| compound | space group | system | theory | remark | result | measured |
|---|---|---|---|---|---|---|
| Ni2GeSi | Pmn21 | - | revPBE | - | theoretical Eg 0.00 eV | - |
| WZ InP | - | neutral In-site vacancy, cell size N_atoms = 36 | DFT (PBE) | doubtful: the moment doesn't fit the electron count, so bands are partly filled on this k-mesh | theoretical largest spacing between adjacent energy levels near the Fermi level 0.418 eV; theoretical E_gap (HOMO-LUMO) 0.000 eV | InP (P63mc): band gap = 1.42 eV (nanostructure, 300 K, photoluminescence) |
| (11-20)-oriented HgCdSeTe surface | P3m1, no. 156 | film thickness 8.9 Å | DFT (PBEsol) | - | conduction band minimum below the vacuum level 4.44 eV | - |
| (11-20)-oriented B2AsSb surface | R3m, no. 160 | film thickness 7.0 Å | hybrid DFT (HSE06) | - | theoretical Eg 1.01 eV | - |
| (100)-oriented Zr2Hf3N5 surface | C2/m, no. 12 | film thickness 9.3 Å | DFT (PBE) | - | mean nearest-neighbour (NN) spacing 2.152 Å; separation of the film's two opposite outermost atomic planes 7.915 Å; shortest nearest-neighbor distance 2.034 Å | - |
| beta-Cu2HgI4 | I-42m | (101) surface, 11.1 Å film | DFT (PBEsol) | - | conduction band minimum below the vacuum level 3.98 eV | - |
| Bi3La5 | P6_3/mcm, no. 193 | neutral B interstitial defect, lanthanum-rich, 32 atoms/cell | SevenNet-l3i5 (machine-learned potential) | - | defect formation enthalpy ΔHf -0.20 eV | - |
| VF4 | P2_1/c, no. 14 | two-dimensional crystal, 1 monolayer | PBE+D3(BJ) | - | cleavage energy Ecl 0.17 J m-2 | - |
| NaYBi | I4/mmm | - | DFT (PBE) | doubtful: it includes the strain energy of another functional's geometry | formation energy per atom -0.44 eV per atom | - |
| (010)-oriented MoW2 surface | Fmmm, no. 69 | film thickness 9.0 Å | EAM (force field) | - | surface energy 2.43 J m-2 | - |
| Si5C3Ge2 | Cm | - | r2SCAN+D3(BJ) | - | electronic density of states near the Fermi level (within about 0.4 eV) 0.097 states/eV per atom | - |
| Ga2TeSe | P6_3mc, no. 186 | two-dimensional crystal, 3L | r2SCAN+D3(BJ) | - | directional harmonic mean hole mass ⟨1/mh*⟩⁻¹ 1.760 m_0 | - |
| WMo2VS8 | Pmm2 | neutral Mo vacancy (site 2 of 2), 24-atom cell | PBE+D3(BJ) | - | electronic density of states near the Fermi level (within about 0.4 eV) 0.605 states/eV per atom; total spin magnetic moment of the cell 0.055 Bohr magnetons; largest atomic spin magnetic moment 0.006 Bohr magnetons | - |
| (10-10)-oriented PtNa2 surface | P6_3/mmc, no. 194 | film thickness 12.7 Å | DFT (PBEsol) | - | workfunction 2.27 eV | - |
| CuZnCd2Ge2O8 | Pm, no. 6 | - | MACE-MPA-0 (machine-learned potential) | - | formation energy per atom -1.37 eV per atom | - |
| GeCrTe3 | - | two-dimensional crystal | DFT (PBEsol) | - | length of lattice vector a 6.788 Å; thickness between the outermost atoms 3.396 Å | - |
| (001)-oriented TaGeSi surface | C2, no. 5 | film thickness 13.3 Å | DFT (PBE) | - | electronic density of states near the Fermi level (within about 0.2 eV) 0.534 states/eV per atom | - |
| Zn3Mg3Se5O | R3, no. 146 | neutral Se-site vacancy (site 2 of 3), 24-atom cell, μi = μi(pure element) | DFT (PBEsol) | - | defect formation enthalpy ΔHf 3.11 eV | - |
| (110)-oriented WTl2Cl6 surface | Fm-3m, no. 225 | film thickness 14.2 Å | DFT (PBE) | - | electronic density of states near the Fermi level (within about 0.2 eV) 1.261 states/eV per atom | - |
| GeBi2Te4 | R3m, no. 160 | two-dimensional crystal, 1 monolayer | r2SCAN+rVV10 | - | theoretical Eg (direct) 0.710 eV | bulk GeBi2Te4 (alloy, R-3m): band gap = 0.18 eV (10 K, photon-energy-dependent ARPES) |
| Al2InScS6 | R3, no. 146 | Ga on the Al site (site 1 of 2), 1 out of 8 | PBE0 | - | theoretical largest spacing between adjacent energy levels near the Fermi level 3.617 eV; theoretical E_gap (HOMO-LUMO) 3.617 eV | - |
| Al4AsP2Sb | Amm2, no. 38 | - | PET-MAD-S 1.6 (machine-learned potential) | - | bulk modulus B0 67 GPa | - |
| (110)-oriented NaH surface | Fm-3m, no. 225 | film thickness 6.8 Å | PET-OMat-S (machine-learned potential) | - | surface energy 0.45 J m-2 | - |
| (110)-oriented PbAg surface | Pm-3m, no. 221 | film thickness 7.8 Å | DFT (PBE) | - | electronic density of states near the Fermi level (within about 0.2 eV) 0.505 states/eV per atom | - |